Computed values

TiS (P-6m2) by optB88-vdW -> volume 15 Å³/atom; vs experiment: TiS (R-3m): volume 14.86 Å³/atom (diffraction)
tetragonal GeSi5 (#119), uniaxial ε_[110] = -3%, ε_⊥ = 0 by PBEsol -> energy relative to the unstrained cell 8.909 meV/atom, uniaxial stress, positive in tension -4.643 GPa
LaYGaAl (Amm2) by SCAN -> density of states within about 0.2 eV of the Fermi level 0.742 states/eV per atom, mean Fermi velocity 2.460 10⁵ m/s
orthorhombic MgZn4S3Te2 (#44) by PBEsol -> bulk modulus 61 GPa
Zr2PdAl3 (R-3m) by PBEsol+DMFT -> largest lasting moment of a d shell in the paramagnet 0.005 μB, largest instantaneous moment of a d shell 0.764 μB, mass enhancement of the quasiparticles 1.002
Pt2AuCu (P4/mmm) by HSE06 -> volume 15 Å³/atom
Al2B3N4Sb (Imm2) by PET-OMAD-S (machine-learned potential) -> lowest optical phonon at the zone centre (negative if imaginary) 56.64 cm⁻¹
cubic Mg3HgTe4 (#215), uniaxially strained by -1.5% along [001] by DD-RSH-CAM -> computed smallest direct gap 2.291 eV
rhombohedral Li2Cd2PSb (#160) by LDA -> volume 21 Å³/atom
tetragonal HfAl2Mn3 (#123), [100], [001] shear strain component = +1.8% by PBEsol+SOC -> net moment 1.2 μB/atom
orthorhombic NaTlSSe (#24) by MACE-MPA-0 (machine-learned potential) (remark: doubtful: it relaxed to a cell whose proportions differ from the given one's by over 8%) -> lowest optical phonon at the zone centre (negative if imaginary) 47.32 cm⁻¹
Cs2RbTlCl4 (I4/mmm), +2% uniaxial strain along [001] by PBEsol -> computed band gap 3.9 eV